- MgNiSn2 (Cmmm), Fe_Ni defect, 1-in-9 replacement: r2SCAN meta-GGA energy of substitution 1.01 eV
- ScPd2In7 (I4/mmm), neutral C_i defect, 30-atom host supercell, chemical potentials taken from the elemental phases: DFT (PBEsol) formation energy E_f 1.94 eV
- L12 Fe3Ga (Pm-3m), Si substituting for Ga, 1 in 8: DFT (PBEsol) average DOS within approximately ±0.4 eV of the Fermi level 0.663 states/eV per atom, spin polarization ratio near the Fermi energy -17.60 %, net μ_spin per cell 54.46 Bohr magnetons, largest local spin magnetic moment μ_spin 2.348 Bohr magnetons
- AgZn3InS5 (P1), Cd substituting for Zn (site 1 of 6), 1 in 12: mBEEF (remark: doubtful: it includes the strain energy of another functional's geometry) energy of substitution 0.35 eV
- CrWB8 (Pmmm): MACE-MPA-0 (machine-learned potential) GH 214.5 GPa, VRH-averaged elastic modulus E 523.1 GPa, ω_max(Γ) of the simulation cell 897.8 cm⁻¹, ΔE_mix vs. Pnnm CrB4 and Pnnm WB4 -7.782 meV/atom, Hill-averaged Poisson ratio 0.219, polycrystalline longitudinal sound velocity 9.509 km s⁻¹
- NaLiZnTe2 (P3m1), (11-20) surface plane, 13.3-Å-thick slab: r2SCAN+SOC ionization potential (IP) 4.92 eV
- β-ZnMoO4, Rh_Mo defect, 1-in-4 replacement: RS-DDH computed widest band gap in the vicinity of the Fermi level 2.014 eV, computed E_gap (HOMO-LUMO) 2.014 eV, net μ_spin per cell 3 Bohr magnetons, largest local spin magnetic moment μ_spin 1.266 Bohr magnetons; vs measured: ZnMoO4 (P2/c): optical gap 3.17 eV (at an unstated temperature, by optical absorption, on a powder of microcrystals)
- Fe2HfSi2 (Pbcm), (010) surface plane, 3.5-Å-thick slab: SevenNet-l3i5 (machine-learned potential) surface formation energy 2.30 J/m²
- HfZr3N2 (P-3m1), neutral Zr_Hf defect, 36-atom host supercell, chemical potentials taken from the elemental phases: DFT (PBEsol) formation energy E_f 0.02 eV
- Nb2ReWSe8 (Cm): DFT-LDA (remark: doubtful: it includes the strain energy of another functional's geometry) formation energy -0.73 eV atom⁻¹
- B2 PdIn: LDA (VWN) average DOS within approximately ±0.4 eV of the Fermi level 0.358 states/eV per atom
- BaRh3Ge2 (Imma), Ga_Ge defect, 1-in-12 replacement: r2SCAN meta-GGA average DOS within approximately ±0.4 eV of the Fermi level 0.401 states/eV per atom
- Pd2AuAgSn4 (P-3m1): DFT (PBEsol) average DOS within approximately ±0.4 eV of the Fermi level 0.407 states/eV per atom
- K3HfTa2O9 (P-3m1), Ru_Ta defect, 1-in-6 replacement: HSE06 hybrid DFT average DOS within approximately ±0.4 eV of the Fermi level 0.020 states/eV per atom
- Ti8ZnSb2 (C2/m), (001) surface plane, 19.1-Å-thick slab: HSE06 hybrid DFT (remark: doubtful: it includes the strain energy of another functional's geometry) surface formation energy 1.59 J/m²
- Mg3Y3PtSi2 (P-62m): DFT (PBEsol) atomic volume 20.8 Å³ per atom